{"formula": "Mg3Y4Bi", "sg": "R-3m", "xc": "PET-OMAD-S (machine-learned potential)", "elastic constant C44 [GPa]": 18.07, "ν_H": 0.318, "longitudinal wave speed c_L in a polycrystal [km/s]": 3.777, "transverse elastic wave velocity in the polycrystal [km/s]": 1.950, "Θ_D (elastic) [K]": 217.9}
{"formula": "Ni2Cu3Ag3Al2", "sg": "Pm", "xc": "DFT-PBEsol", "V/N [Å³/atom]": 14}
{"formula": "hexagonal gallium telluride", "sg": "P63/mmc", "measured": "a = 4.06, c = 16.96 Å (GaS type)", "xc": "r2SCAN+D3(BJ)", "cell length a [Å]": 4.068, "lattice constant c [Å]": 17.01}
{"formula": "BaMgAsH", "sg": "P4/nmm", "xc": "DFT (LDA)", "bulk modulus K [GPa]": 42}
{"formula": "V3Ru5", "sg": "Pbam", "case": "(100) surface, 7.8 Å thin film", "xc": "DFT-PBEsol", "work function [eV]": 4.3}
{"formula": "Mg2SiO4 (magnesium orthosilicate)", "sg": "Cmc21", "case": "Te substitutional on Mg (4-fold site), 1 of 20 replaced", "measured": "undoped Mg2SiO4 (Pnma): optical gap = 8.4 eV (optical absorption and reflectivity)", "xc": "DFT-HSE06", "calculated largest spacing between adjacent energy levels near the Fermi level [eV]": 3.797, "calculated gap between the highest occupied and lowest unoccupied levels [eV]": 3.797}
{"formula": "ZrS", "sg": "P4/nmm", "case": "(100) surface, 5.4 Å film", "xc": "DFT-PBEsol", "remark": "doubtful: the cell's symmetry or starting geometry may have kept it from a lower structure", "surface energy [J/m2]": 1.4}
{"formula": "Pd7Ni5", "sg": "C2/m", "case": "(100) surface, 5.4 Å thin film", "xc": "DFT-r2SCAN", "surface energy [J/m2]": 1.8}
{"formula": "Fe11Si5", "sg": "Pm-3m", "xc": "r2SCAN+rVV10", "density of electronic states g(E) within roughly 0.4 eV on either side of the Fermi level [states/eV per atom]": 0.713, "electron spin polarization in an energy window around E_F [%]": -8.97, "largest local magnetic moment (spin contribution) [μ_B]": 2.825}
{"formula": "Zr5TiN6", "sg": "P-3m1", "xc": "HISS", "density of electronic states g(E) within roughly 0.4 eV on either side of the Fermi level [states/eV per atom]": 0.268}
{"formula": "ZnGeCS", "sg": "P3m1", "xc": "DFT-PBEsol", "remark": "doubtful", "static ε_r": 12}
{"formula": "AgSn2InTe4", "sg": "P2/m", "case": "neutral Sn-on-Te antisite defect (next to 1 Ag, 2 In and 3 Sn), cell size N_atoms = 32", "xc": "DFT-r2SCAN", "mean radial displacement of the defect's first coordination shell (positive outward) [Å]": -0.073, "maximum host-atom displacement [Å]": 0.152}